Calculated properties

At the HISS level, Ta4Nb2C3 (space group P3m1) shows a mean density of states in a window of roughly ±0.4 eV centred on EF of 0.215 states/eV per atom.

According to TM, Ti₃S (space group Cmcm) (remark: doubtful: it includes the strain energy of another functional's geometry) has a formation energy of -0.92 eV per atom.

According to HSE, the (100) surface of CdZn3O4 (space group I-42m) (9.4 Å film) has a valence band maximum below the vacuum level of 7.18 eV.

At the mBEEF level, the neutral Ag vacancy (V_Ag) in AgGaTe₂ (silver gallium ditelluride) (space group P-4m2) (32-site supercell, all Δμ = 0 relative to the elemental phases) (remark: doubtful: it includes the strain energy of another functional's geometry) shows a formation enthalpy of 0.58 eV.

According to r2SCAN+SOC, the (100) surface of IrB (space group P4/nmm) (8.5 Å film) has a surface formation energy of 2.45 J/m^2.

At the r²SCAN level, a neutral Ga vacancy in CrGaB2O6 (space group R-3) (40-atom cell, from the pure elements) shows a formation enthalpy of 7.93 eV.

According to PET-OMat-S (machine-learned potential), the (010) facet of Ba₃SnCl₂ (space group Immm) (9.9 Å thin film) has a surface formation energy of 0.23 J/m^2.

According to MS0, ScZrN₂ (space group P4/mmm) has a mean density of states in a window of roughly ±0.4 eV centred on EF of 0.212 states/eV per atom.

At the HSE03 level, the (100) facet of CoCuAl (space group P2₁/m) (15.4 Å thin film) shows a computed E_gap of 0.00 eV.

According to PET-OMat-S (machine-learned potential), Pt3Au (space group P4/mmm) has a cell volume per atom of 16.1 Å³/atom.

According to r²SCAN, Hf substituting for La (Hf_La) in double perovskite lanthanum zinc titanate (1 in every 8 substituted) has a computed widest band gap in the vicinity of the Fermi level of 3.039 eV and a computed E_gap (HOMO-LUMO) of 0.301 eV. Experiment gives undoped La2ZnTiO6 (P21/c) a band gap of 3.9 eV (powder, diffuse reflectance).

At the HSE level, Zr4PtIn2Ga (space group I4/mmm) shows a mean density of states in a window of roughly ±0.4 eV centred on EF of 0.544 states/eV per atom and an energy of mixing ΔE_mix (reference states: Zr₄PtIn₃ and Zr₄PtGa₃, both in space group P4/mmm) of 16.02 meV per atom.

According to mTASK, a neutral Br interstitial (Brᵢ) in LiBrF₄ (space group I-4) (48 atoms/cell) has a computed E_gap (HOMO-LUMO) of 0.000 eV.

At the r2SCAN+D3(BJ) level, 1T-titanium(IV) selenide shows a mean density of states in a window of roughly ±0.4 eV centred on EF of 0.300 states/eV per atom.

At the GGA-PBEsol level, the (110) surface of Rh2NiAl3 (space group P4/mmm) (8.4 Å film) shows a work function Φ of 4.88 eV.

According to LDA, a slab model of the (0001) surface of Co₃Pd (~8 Å thick, outermost Pd replaced by Ni) has a mean density of states in a window of roughly ±0.2 eV centred on EF of 0.831 states/eV per atom, a DOS spin polarization near EF of -62.49 % and a max. atomic spin moment ms of 1.720 Bohr magnetons.

At the GGA-PBEsol level, Hf2Ni3 (space group Cmce) shows a cell volume per atom of 14.6 Å³/atom.

At the HSE level, the (001) facet of BaIn₃Bi₂ (space group C2/m) (7.9 Å thin film) (remark: doubtful: it includes the strain energy of another functional's geometry) shows a surface formation energy of 0.29 J/m^2.

At the PBEsol+DMFT level, TaNbW2Co12 (space group P3m1) shows a largest persistent d-electron local moment in the paramagnet of 0.233 Bohr magnetons and an instantaneous d-shell moment (maximum over sites) of 1.732 Bohr magnetons.

At the LAK level, the (100) facet of AgZn₂BO₄ (space group I-42m) (11.8 Å thin film) (remark: doubtful: it includes the strain energy of another functional's geometry) shows a surface formation energy of 1.50 J/m^2.

At the GGA-PBEsol level, Sb substituting for Se (Sb_Se) (site 1 of 2) in Cu₃PS₂Se₂ (space group Pmn2₁) (1 in every 8 substituted) (remark: doubtful: the moment doesn't fit the electron count, so bands are partly filled on this k-mesh) shows a total spin moment ms of the cell of 0.629 Bohr magnetons and a max. atomic spin moment ms of 0.100 Bohr magnetons.

At the HSE level, S substituting for P (S_P) in CuAl₃P₂Se₂ (space group P-4m2) (1 in every 8 substituted) shows a computed widest band gap in the vicinity of the Fermi level of 1.570 eV and a computed E_gap (HOMO-LUMO) of 0.000 eV.

According to GGA-PBEsol, a neutral C vacancy (site 3 of 4) in Ge7Si3C4 (space group Cm) (42-atom cell) has a mean density of states in a window of roughly ±0.4 eV centred on EF of 0.240 states/eV per atom.

At the HSE level, a neutral Sn-on-Ag antisite in Au2AgIn2Sn (space group P-4m2) (24-atom cell, from the pure elements) (remark: doubtful: it includes the strain energy of another functional's geometry) shows a formation enthalpy of -0.57 eV.